Calculated properties

DFT-PBEsol run on Fr3HCl2 (P-3m1) (remark: doubtful) finished: direction-averaged hole mass m_h (harmonic mean) = 5.383 m0
DFT-PBEsol run on tetragonal SrAuSn3 (I4mm, no. 107) finished: E_form = -0.47 eV per atom
DFT-r2SCAN run on B19 TiPt, uniaxial strain ε = +3% along [010] finished: lattice constant a = 4.560 Å, lattice parameter b = 2.846 Å, length of lattice vector c = 4.833 Å, theoretical density = 12.86 g cm⁻³, ⟨d_NN⟩ = 2.739 Å, minimum first-shell coordination distance d_min of Pt = 2.739 Å [experiment: TiPt (Pmma): a = 4.59 Å (powder, X-ray diffraction, on the paper's own axes)]
DFT-PBEsol run on Cu5Ni4 (I4/mmm) finished: E_form = 0.03 eV per atom
HSE12 run on Th3P4-type La3Te4 finished: computed band gap = 0.00 eV
DFT-r2SCAN run on tetragonal CoIrAl2 (I4/mmm, no. 139) finished: E_form = -0.82 eV per atom
PBEsol+D3(BJ) run on orthorhombic K2Li4SbAs (Pmm2, no. 25), biaxial ε_∥ = +2.25%, (001) plane finished: cell volume per atom = 23.3 Å³ per atom
HSE12s run on monoclinic Ti10TaNb (C2/m, no. 12) finished: DOS within ~0.4 eV of E_F = 1.104 states/eV per atom
optB88-vdW run on monoclinic Mg5CoS6 (C2/m, no. 12) finished: DOS within ~0.4 eV of E_F = 0.473 states/eV per atom, DOS spin polarization near E_F = -40.93 %, highest spin moment of any atom = 2.254 Bohr magnetons
DFT-PBEsol run on trigonal FeCoSi (P3m1, no. 156) finished: DOS within ~0.2 eV of E_F = 0.683 states/eV per atom, DOS spin polarization near E_F = -21.72 %, highest spin moment of any atom = 2.598 Bohr magnetons
DFT-r2SCAN run on In2Al4AsPSb4 (Cm) finished: lattice constant a = 22.58 Å, lattice parameter b = 4.310 Å, length of lattice vector c = 7.465 Å, theoretical density = 4.507 g cm⁻³, ⟨d_NN⟩ = 2.608 Å, angle between the a and c axes of the conventional cell = 109.3 degrees
DFT-r2SCAN run on orthorhombic Ta7V (Pmmm, no. 47), biaxial ε_∥ = -1.6%, (100) plane finished: computed band gap = 0.00 eV
DFT-r2SCAN run on orthorhombic ZrNbSiGe (Pmmm, no. 47) finished: theoretical density = 6.773 g cm⁻³, ⟨d_NN⟩ = 2.682 Å, lattice constant a = 3.760 Å, lattice parameter b = 3.826 Å, length of lattice vector c = 4.856 Å, average nearest-neighbor distance at the 12-coordinate Nb site = 2.948 Å
vdW-DF2 run on trigonal SrFe2Se6 (P-31m, no. 162) finished: computed band gap = 0.00 eV
DFT-HSE06 run on trigonal ScHf3C2Te2 (P-3m1, no. 164), ordered, space group P-3m1, 0% unlike pairs (remark: doubtful: it includes the strain energy of another functional's geometry) finished: E_form = -1.00 eV per atom
PBEsol+D3(BJ) run on rhombohedral zinc silicon nitride (R3m, no. 160) finished: computed lowest direct bandgap = 0.791 eV
PET-OMAD-S (machine-learned potential) run on orthorhombic Nb3HfO8 (Pmmm, no. 47), uniaxial strain ε = +1% along [100] finished: cell volume per atom = 11.9 Å³ per atom
DFT-PBEsol run on orthorhombic Ba2RhPdSn4 (Amm2, no. 38), biaxial ε_∥ = +1.5%, (100) plane finished: elastic strain energy = 2.475 meV per atom, average of the two in-plane principal stresses (tension taken as positive) = 1.047 GPa
DFT-r2SCAN run on ZrTiIr4Cu2 (P4/mmm), at 8 GPa finished: cell volume per atom = 14.0 Å³ per atom
HSE06+D3 run on C18H12N4 (P-1), at 2 GPa finished: cell volume per atom = 9.5 Å³ per atom [experiment: C18H12N4 (P-1) at ambient pressure: volume 11.19 Å³/atom (295 K, diffraction)]
SevenNet-0 (machine-learned potential) run on orthorhombic Ti3Ni4Ge2Si2 (Immm, no. 71), biaxial ε_∥ = +1%, (001) plane finished: elastic strain energy = 2.213 meV per atom, average of the two in-plane principal stresses (tension taken as positive) = 2.665 GPa
DFT-r2SCAN run on Bi2GeN2O2 (P-3m1) finished: lowest photon energy hν with α ≥ 10 μm⁻¹ = 2.389 eV, reflectivity at 589 nm = 28.39 %, optical constant n at 589 nm = 3.266, extinction coefficient at 589 nm = 0.211, optical constant n at 193 nm = 1.706, extinction coefficient at 193 nm = 1.682
DFT-HSE06 run on Zr3TaC2 (C2/m) (remark: doubtful: it includes the strain energy of another functional's geometry) finished: relative energy vs. P-3m1 ordering = -14.26 meV per atom
DFT-PBEsol run on rhombohedral BaLa2Co (R-3m, no. 166) finished: lattice constant a = 4.033 Å, length of lattice vector c = 29.58 Å, theoretical density = 5.667 g cm⁻³, ⟨d_NN⟩ = 3.061 Å